Simulation summary

[r²SCAN+rVV10] Bi2GaAlO6 (Pm): average volume per atom = 12 Å³ per atom
[DFT-r2SCAN] BaSiB2O6 (No. 14): average volume per atom = 11 Å³ per atom
[DFT-PBE] Li8MgGe (No. 160): average volume per atom = 18 Å³ per atom
[DFT-PBE] LaNi3 (No. 166): average volume per atom = 15 Å³ per atom [lab value: volume 15.56 Å³/atom (diffraction)]
[DFT-r2SCAN] Ca3MoO6 (No. 14): average volume per atom = 13 Å³ per atom
[DFT-r2SCAN] Ba2ThHfO6 (No. 12): average volume per atom = 16 Å³ per atom
[DFT-PBE] zinc fluosilicate (No. 148): average volume per atom = 12 Å³ per atom
[HSEsol] α-trimagnesium dibismuthide (No. 164): average volume per atom = 27 Å³ per atom
[r²SCAN+rVV10] Sr2BN2Br (R-3m): average volume per atom = 21 Å³ per atom
[r²SCAN+rVV10] Tl2AgVSe4 (No. 70): average volume per atom = 27 Å³ per atom
[DFT-PBEsol] Sc2Ti3CH2 (No. 166): average volume per atom = 13 Å³ per atom
[DFT-HSE06] SrZnBiH (No. 156): average volume per atom = 23 Å³ per atom